Calculated properties

Formula & Symmetry & System & measured & Theory & Result \\
\hline
Hf$_{3}$MoN$_{2}$ & Amm2 & +3.6% uniaxial strain along [001] & - & DFT (r2SCAN) & N(E) within ~0.2 eV of E$_{F}$ 0.518 states/eV per atom \\
Cr$_{3}$Ge & Pm-3m & -2.25% biaxial strain in the (111) plane, other dimensions held & - & DFT (r2SCAN) & N(E) within ~0.2 eV of E$_{F}$ 1.075 states/eV per atom; Fermi velocity averaged over the Fermi surface 2.840 10⁵ m/s; E$_{strain}$ 22.84 meV atom⁻¹; avg. in-plane stress (+ = tension) -14.00 GPa \\
NbMoN$_{2}$ & Pmm2 & on the lattice of WMoN2 & - & WC & N(E) within ~0.2 eV of E$_{F}$ 0.398 states/eV per atom; Fermi velocity averaged over the Fermi surface 4.629 10⁵ m/s \\
high-temperature hexagonal CsCuCl$_{3}$ & P6$_{3}$/mmc & - & CsCuCl3 (hexagonal, P6122): ordered moment = 0.58 μB (for Cu, 4.2 K) & DFT (PBEsol) & N(E) within ~0.2 eV of E$_{F}$ 0.875 states/eV per atom; spin polarization P close to the Fermi level -93.78 %; maximum site-projected spin moment 0.478 Bohr magnetons \\
Nb$_{2}$Ru$_{4}$CuAl$_{3}$ & Amm2 & -1.6% biaxial strain in the (010) plane & - & DFT (LDA) & N(E) within ~0.2 eV of E$_{F}$ 0.546 states/eV per atom; E$_{strain}$ 8.285 meV atom⁻¹; avg. in-plane stress (+ = tension) -6.168 GPa \\
Sr$_{2}$ZrNbO$_{6}$ & P4/mmm & - & - & PW91 & N(E) within ~0.2 eV of E$_{F}$ 0.225 states/eV per atom \\
beta1-Ni$_{3}$Si & - & - & - & optB88-vdW & N(E) within ~0.2 eV of E$_{F}$ 0.575 states/eV per atom; Fermi velocity averaged over the Fermi surface 1.451 10⁵ m/s \\
Ti$_{2}$MnFe & P4/mmm & +0.75% biaxial strain in the (001) plane & - & PBE+D2 & N(E) within ~0.2 eV of E$_{F}$ 0.620 states/eV per atom; Fermi velocity averaged over the Fermi surface 3.919 10⁵ m/s; spin polarization P close to the Fermi level -47.64 %; maximum site-projected spin moment 0.777 Bohr magnetons \\
WS$_{2}$ & P-3m1 & - & WS2 (P63/mmc): Young's modulus = 302.4 GPa (monolayer) & PBE+D3(BJ) & N(E) within ~0.2 eV of E$_{F}$ 0.390 states/eV per atom; G$_{VRH}$ 41.21 GPa; E$_{Hill}$ 99.87 GPa; C$_{11}$ 205.6 GPa; C$_{12}$ 9.25 GPa; C$_{13}$ 32.24 GPa \\
W4Nb3 & C2/m & - & - & DFT (r2SCAN) & N(E) within ~0.2 eV of E$_{F}$ 0.468 states/eV per atom \\
HfTiN2 & P4/mmm & at 4 GPa & - & DFT (PBE) & N(E) within ~0.2 eV of E$_{F}$ 0.408 states/eV per atom; Fermi velocity averaged over the Fermi surface 7.394 10⁵ m/s \\
Mn$_{3}$Fe$_{3}$Ga$_{2}$ & C2/m & - & - & optB86b-vdW & N(E) within ~0.2 eV of E$_{F}$ 0.930 states/eV per atom; spin polarization P close to the Fermi level 1.98 %; maximum site-projected spin moment 1.875 Bohr magnetons \\
TaCdSe$_{2}$ & P-6m2 & - & - & DFT (r2SCAN) & N(E) within ~0.2 eV of E$_{F}$ 0.550 states/eV per atom; Fermi velocity averaged over the Fermi surface 4.465 10⁵ m/s \\
CsCl-type FeCo & - & - & ordered moment = 2.9 μB (for Fe, ordered alloy, neutron diffraction and magnetometer) & DFT (LDA) & N(E) within ~0.2 eV of E$_{F}$ 0.818 states/eV per atom; Fermi velocity averaged over the Fermi surface 3.503 10⁵ m/s; spin polarization P close to the Fermi level -59.52 %; maximum site-projected spin moment 2.699 Bohr magnetons \\
CoPd & Pm-3m & - & Co0.5Pd0.5 (alloy, Fm-3m): ordered moment = 1.97 μB (for Co, magnetic diffuse neutron scattering) & DFT (PBEsol) & N(E) within ~0.2 eV of E$_{F}$ 1.631 states/eV per atom; spin polarization P close to the Fermi level -88.30 %; maximum site-projected spin moment 2.020 Bohr magnetons \\
WNbS$_{4}$ & P-6m2 & at 1.5 GPa & - & optB88-vdW & N(E) within ~0.2 eV of E$_{F}$ 0.447 states/eV per atom \\